PBE+D3(BJ) run on WReSe4 (Cm, monoclinic), (100)-plane biaxial strain: +1.6% finished: lattice constant a = 12.85 Å, lattice constant b = 3.286 Å, lattice constant c = 5.776 Å, density = 9.456 g/cm³, mean distance to the nearest neighbour = 2.517 Å, shortest distance from Re to its first shell of neighbours = 2.494 Å
PBEsol run on GeSiO4 (Cmmm), +2% biaxial strain in the (001) plane finished: lattice constant a = 6.183 Å, lattice constant b = 6.252 Å, lattice constant c = 2.755 Å, density = 5.136 g/cm³, mean distance to the nearest neighbour = 1.822 Å, shortest distance from O to its first shell of neighbours = 1.794 Å
PBEsol run on Tl2TaNbO6 (P4/mmm, tetragonal), +3% uniaxial strain parallel to [110] finished: lattice constant a = 4.072 Å, lattice constant c = 8.033 Å, density = 9.716 g/cm³, mean distance to the nearest neighbour = 2.181 Å, shortest distance from O to its first shell of neighbours = 2.006 Å, longest distance from O to its first shell of neighbours = 2.036 Å
PBEsol run on SnHfSiO6 (P2, monoclinic), +2% uniaxial strain parallel to [010] finished: lattice constant a = 5.544 Å, lattice constant b = 6.436 Å, lattice constant c = 5.671 Å, density = 3.883 g/cm³, mean distance to the nearest neighbour = 1.762 Å, shortest distance from Si to its first shell of neighbours = 1.627 Å
LDA run on ZrTiO4 (Cmmm) finished: lattice constant a = 6.593 Å, lattice constant b = 6.654 Å, lattice constant c = 3.089 Å, density = 4.977 g/cm³, mean distance to the nearest neighbour = 1.970 Å, shortest distance from Ti to its first shell of neighbours = 1.935 Å; vs observed: ZrTiO4 (orthorhombic, Pbcn): density 5.15 g/cm³ (theoretical density from unit cell)
PBEsol run on Ta5MoC6 (C2/m, monoclinic) finished: lattice constant a = 5.427 Å, lattice constant b = 9.395 Å, lattice constant c = 5.414 Å, density = 13.69 g/cm³, mean distance to the nearest neighbour = 2.205 Å, β of the conventional cell = 109.5 °
PBE run on GaAlO3 (Cm, monoclinic), (001)-plane biaxial strain: +1.6% finished: lattice constant a = 12.38 Å, lattice constant b = 3.059 Å, lattice constant c = 5.751 Å, density = 4.549 g/cm³, mean distance to the nearest neighbour = 1.851 Å, shortest distance from Ga to its first shell of neighbours = 1.842 Å
PBE run on InGa3N2As2 (Pm, monoclinic), -0.5% uniaxial strain parallel to [010] finished: lattice constant a = 6.174 Å, lattice constant b = 3.689 Å, lattice constant c = 6.474 Å, density = 5.652 g/cm³, mean distance to the nearest neighbour = 2.124 Å, shortest distance from In to its first shell of neighbours = 2.287 Å
PBE run on ordered Sc0.5Al0.5N (P-3m1, trigonal) finished: lattice constant a = 3.046 Å, lattice constant c = 14.93 Å, density = 4.149 g/cm³, mean distance to the nearest neighbour = 2.143 Å
PBEsol run on MnFeCr4S8 (F-43m, cubic) (remark: not the ground state) finished: lattice constant a = 9.889 Å, density = 3.951 g/cm³, mean distance to the nearest neighbour = 2.322 Å, shortest distance from Mn to its first shell of neighbours = 2.317 Å, longest distance from Mn to its first shell of neighbours = 2.317 Å
r²SCAN run on MgCd2S3 (P63mc, hexagonal), under 3 GPa finished: lattice constant a = 4.054 Å, lattice constant c = 19.75 Å, density = 4.080 g/cm³, mean distance to the nearest neighbour = 2.460 Å, shortest distance from S to its first shell of neighbours = 2.411 Å, longest distance from S to its first shell of neighbours = 2.515 Å
r²SCAN run on Sr2Pd2In (C2/c, monoclinic), +0.8% uniaxial strain parallel to [001] finished: lattice constant a = 10.43 Å, lattice constant b = 6.035 Å, lattice constant c = 8.424 Å, density = 6.487 g/cm³, mean distance to the nearest neighbour = 2.940 Å, shortest distance from Sr to its first shell of neighbours = 3.204 Å; vs observed: Sr2Pd2In (C2/c): a = 10.487, b = 6.035, c = 8.306 Å (Crystal structure determination, on the paper's own axes)
r²SCAN run on ferroelectric orthorhombic hafnium(IV) oxide, under 5 GPa finished: lattice constant a = 5.186 Å, lattice constant b = 4.977 Å, lattice constant c = 4.999 Å, density = 10.83 g/cm³, mean distance to the nearest neighbour = 2.044 Å, shortest distance from O to its first shell of neighbours = 2.016 Å; vs observed: HfO2 (phase not stated) at ambient pressure: density 10.2 g/cm³
PBE run on Ni3Cu3Sn2 (R-3m, rhombohedral), under 20 GPa finished: lattice constant a = 4.100 Å, lattice constant c = 20.29 Å, density = 10.19 g/cm³, mean distance to the nearest neighbour = 2.504 Å, shortest distance from Sn to its first shell of neighbours = 2.500 Å, longest distance from Sn to its first shell of neighbours = 2.932 Å
PBE+U run on Ba4MnO5 (I4/m, tetragonal) finished: lattice constant a = 8.433 Å, lattice constant c = 5.475 Å
PBEsol run on ordered NiGe0.5Si0.5 (P21/m, monoclinic), (001)-plane biaxial strain: -1% finished: lattice constant a = 5.177 Å, lattice constant b = 3.337 Å, lattice constant c = 5.724 Å, density = 7.325 g/cm³, mean distance to the nearest neighbour = 2.285 Å, shortest distance from Ge to its first shell of neighbours = 2.321 Å
PBEsol run on LiHfZr2 (Pmm2, orthorhombic) finished: lattice constant a = 3.016 Å, lattice constant b = 5.047 Å, lattice constant c = 5.498 Å, density = 7.299 g/cm³, mean distance to the nearest neighbour = 3.016 Å, shortest distance from Li to its first shell of neighbours = 3.016 Å
r²SCAN run on HfZrTi2O8 (C2/m), -0.5% biaxial strain in the (100) plane finished: lattice constant a = 9.491 Å, lattice constant b = 6.192 Å, lattice constant c = 4.694 Å, density = 5.941 g/cm³, mean distance to the nearest neighbour = 1.988 Å, shortest distance from Hf to its first shell of neighbours = 2.050 Å
PBEsol run on 27R-SiC (R3m), -1.2% biaxial strain in the (0001) plane finished: lattice constant a = 3.043 Å, lattice constant c = 68.21 Å, density = 3.286 g/cm³, mean distance to the nearest neighbour = 1.869 Å, shortest distance from C to its first shell of neighbours = 1.868 Å, longest distance from C to its first shell of neighbours = 1.892 Å; vs observed: unstrained SiC (27R, R3m): a = 3.079, c = 67.996 Å, density 3.21 g/cm³
PBEsol run on Si5Ge2CSn2 (Imm2), at 6 GPa finished: lattice constant a = 3.768 Å, lattice constant b = 3.792 Å, lattice constant c = 27.32 Å, density = 4.553 g/cm³, mean distance to the nearest neighbour = 2.268 Å, shortest distance from Ge to its first shell of neighbours = 2.321 Å
PBEsol run on MnCoPtNi (Pmm2), +0.5% biaxial strain in the (100) plane finished: lattice constant a = 2.634 Å, lattice constant b = 3.597 Å, lattice constant c = 5.212 Å, density = 12.36 g/cm³, mean distance to the nearest neighbour = 2.484 Å, shortest distance from Ni to its first shell of neighbours = 2.519 Å
PBE run on PtNiSi2 (Pmc21, orthorhombic), (100)-plane biaxial strain: -3% finished: lattice constant a = 3.589 Å, lattice constant b = 5.686 Å, lattice constant c = 5.247 Å, density = 9.611 g/cm³, mean distance to the nearest neighbour = 2.317 Å, shortest distance from Si to its first shell of neighbours = 2.290 Å
r²SCAN run on ScAuGe (P63mc, hexagonal), under 15 GPa finished: lattice constant a = 4.212 Å, lattice constant c = 6.553 Å, density = 10.37 g/cm³, mean distance to the nearest neighbour = 2.596 Å, shortest distance from Au to its first shell of neighbours = 2.508 Å, longest distance from Au to its first shell of neighbours = 2.770 Å; vs observed: ScAuGe (P63mc) at ambient pressure: a = 4.308, c = 6.846 Å (diffraction)
PBEsol run on Cu2GaAlO4 (P-3m1, trigonal), (0001)-plane biaxial strain: +2.4% finished: lattice constant a = 2.981 Å, lattice constant c = 11.26 Å, density = 5.511 g/cm³, mean distance to the nearest neighbour = 1.879 Å, shortest distance from Cu to its first shell of neighbours = 1.845 Å, longest distance from Cu to its first shell of neighbours = 1.849 Å
rev-vdW-DF2 run on ordered W0.25Mo0.75Se2 (P-6m2, hexagonal), (0001)-plane biaxial strain: +1.5% finished: lattice constant a = 3.352 Å, lattice constant c = 25.90 Å, density = 7.271 g/cm³, mean distance to the nearest neighbour = 2.551 Å, shortest distance from Mo to its first shell of neighbours = 2.550 Å, longest distance from Mo to its first shell of neighbours = 2.550 Å
LDA run on Bi2AsSb3Se4Te5, isolated sheet finished: lattice constant a = 4.090 Å, lattice constant b = 21.33 Å, mean distance to the nearest neighbour = 2.870 Å, height between the outermost atoms = 7.087 Å, shortest distance from Se to its first shell of neighbours = 2.761 Å, longest distance from Se to its first shell of neighbours = 3.059 Å
PBE+D3(BJ) run on TiAsCl (P3m1, trigonal), (0001)-plane biaxial strain: +1% finished: lattice constant a = 3.491 Å, lattice constant c = 5.889 Å, density = 4.228 g/cm³, mean distance to the nearest neighbour = 2.507 Å, shortest distance from As to its first shell of neighbours = 2.479 Å, longest distance from As to its first shell of neighbours = 2.479 Å
PBEsol run on GeSi3O8 (C2/m), +1% biaxial strain in the (100) plane finished: lattice constant a = 8.407 Å, lattice constant b = 5.529 Å, lattice constant c = 4.298 Å, density = 4.736 g/cm³, mean distance to the nearest neighbour = 1.790 Å, shortest distance from Ge to its first shell of neighbours = 1.872 Å
PBEsol run on Ba2LaTaO6 (R-3, rhombohedral), (0001)-plane biaxial strain: -1% finished: lattice constant a = 6.076 Å, lattice constant c = 14.87 Å, density = 7.239 g/cm³, mean distance to the nearest neighbour = 2.169 Å, shortest distance from Ba to its first shell of neighbours = 2.672 Å, longest distance from Ba to its first shell of neighbours = 3.101 Å
PBEsol run on ordered CdS0.5Se0.5 (R3m, rhombohedral), (0001)-plane biaxial strain: +1.5% finished: lattice constant a = 4.276 Å, lattice constant c = 20.40 Å, density = 5.181 g/cm³, mean distance to the nearest neighbour = 2.565 Å, shortest distance from S to its first shell of neighbours = 2.531 Å, longest distance from S to its first shell of neighbours = 2.572 Å
PBEsol run on FePb2TaO6 (Fm-3m, cubic), (111)-plane biaxial strain: +2% finished: lattice constant a = 8.041 Å, density = 9.553 g/cm³, mean distance to the nearest neighbour = 2.158 Å, shortest distance from Pb to its first shell of neighbours = 2.798 Å, longest distance from Pb to its first shell of neighbours = 2.877 Å, strain normal to the (111) plane = -1.644 %
r²SCAN run on ordered Sn0.2Ge0.1Si0.7 (Imm2, orthorhombic) finished: lattice constant a = 4.010 Å, lattice constant b = 4.013 Å, lattice constant c = 28.54 Å, density = 3.663 g/cm³, mean distance to the nearest neighbour = 2.428 Å, shortest distance from Si to its first shell of neighbours = 2.389 Å